Calculated properties

According to DFT-LDA, Zn4AsPN6 (Cm) has a mean atomic volume of 11 Å³/atom.
According to DFT (PBEsol), ZnCuY2As2O2 (P-4m2) (+1.6% biaxial strain in the (110) plane) has a mean atomic volume of 17 Å³/atom.
According to DFT (PBEsol), NaCl-type SnAs (at 1 GPa) has a mean atomic volume of 23 Å³/atom.
At the r2SCAN+D3(BJ) level, ScLiI4 (P2/m) shows a mean atomic volume of 34 Å³/atom.
According to HSE06 hybrid DFT, Al4Ir5RuMo2 (I4/mmm) (+0.8% uniaxial strain along [100]) has a mean atomic volume of 14 Å³/atom.
According to r2SCAN+D3(BJ)-ATM+SOC, AuCaAs (P-6m2) (+3% uniaxial strain along [1-100]) has a mean atomic volume of 22 Å³/atom.
According to r2SCAN meta-GGA, SnIrSr2N2 (Pmmm) has a mean atomic volume of 20 Å³/atom.
According to PET-OMat-S+D3(BJ) (machine-learned potential), Ba2SeH2 (I4/mmm) (-1% biaxial strain in the (100) plane) has a mean atomic volume of 24 Å³/atom.
Experiment gives MoGe2 (Pnma) a volume of 15.65 Å³/atom (diffraction). At the DFT (PBEsol) level, beta-MoGe2 (I4/mmm) shows a mean atomic volume of 15 Å³/atom.
Experimentally, KAuSe (Cmcm) has a volume of 29.27 Å³/atom (diffraction). According to optB86b-vdW, KAuSe (Cmcm) has a mean atomic volume of 29 Å³/atom.
At the DFT-LDA level, Al4Ca2Se3S5 (P1) shows a mean atomic volume of 22 Å³/atom.
Measurements on unstrained TiSi2 (Fddd) find a volume of 14.14 Å³/atom (diffraction). According to DFT-LDA, C49 TiSi2 (Cmcm) (+1.5% uniaxial strain along [001]) has a mean atomic volume of 14 Å³/atom.
At the MACE-MPA-0 (machine-learned potential) level, Mo3N (P6_322) shows a mean atomic volume of 14 Å³/atom.
According to rev-vdW-DF2, IrAsTe (P2_13) has a mean atomic volume of 20 Å³/atom.
According to rev-vdW-DF2, AlGaBaSe4 (P4/nbm) (-1.5% biaxial strain in the (001) plane) has a mean atomic volume of 29 Å³/atom.
At the r2SCAN meta-GGA level, In4Sb3Bi (Amm2) shows a mean atomic volume of 36 Å³/atom.
According to r2SCAN meta-GGA, Ru2Mo3Cr (R-3m) (+1.2% biaxial strain in the (11-20) plane) has a mean atomic volume of 15 Å³/atom.
According to DFT (PBEsol), InHg2CuTe4 (Cm) (+2.4% biaxial strain in the (010) plane) has a mean atomic volume of 33 Å³/atom.
According to HISS, Ga2ZnMgSr (I-4m2) (+1.5% biaxial strain in the (110) plane) has a mean atomic volume of 23 Å³/atom.
According to DFT-LDA, InAgCu3 (Cm) (at 10 GPa) has a mean atomic volume of 13 Å³/atom.
At the MACE-MPA-0 (machine-learned potential) level, Sn3NiBa (I4mm) shows a mean atomic volume of 26 Å³/atom.
According to DFT-LDA, Y2GeBr2 (C2/m) has a mean atomic volume of 27 Å³/atom.
At the HSE06 hybrid DFT level, Hg2Mg3Se5 (I-4m2) shows a mean atomic volume of 28 Å³/atom.
At the r2SCAN+D3(BJ) level, Zn2Cd3Se2Te3 (R3m) (-1.5% biaxial strain in the (0001) plane) shows a mean atomic volume of 29 Å³/atom.
At the r2SCAN meta-GGA level, Ti3Mo5 (Amm2) shows a mean atomic volume of 16 Å³/atom.
Experimentally, NiAl (Pm-3m) has a volume of 11.96 Å³/atom (diffraction). At the DFT (PBEsol) level, NiAl (Pmmn) shows a mean atomic volume of 12 Å³/atom.
In experiments on SnPtSc (P-62c), the volume is 19.13 Å³/atom (diffraction). At the r2SCAN meta-GGA level, SnPtSc (P6_3mc) shows a mean atomic volume of 20 Å³/atom.
According to r2SCAN meta-GGA, Mg4TeSe3 (Pm-3m) has a mean atomic volume of 22 Å³/atom.
At the MACE-MPA-0+D3(BJ) (machine-learned potential) level, Si2Se3S (P2_1) shows a mean atomic volume of 26 Å³/atom.
At the MACE-MPA-0 (machine-learned potential) level, Al4GaPSb4 (R3m) (+3% biaxial strain in the (0001) plane) shows a mean atomic volume of 29 Å³/atom.
In the lab, unstrained HgTe (F-43m) shows a volume of 33.70 Å³/atom (diffraction). At the AM05 level, cinnabar-type HgTe (+1% biaxial strain in the (11-20) plane) shows a mean atomic volume of 29 Å³/atom.
In experiments on GaP (F-43m), the volume is 20.24 Å³/atom (diffraction). At the r2SCAN meta-GGA level, zinc-blende GaP (F-43m) shows a mean atomic volume of 20 Å³/atom.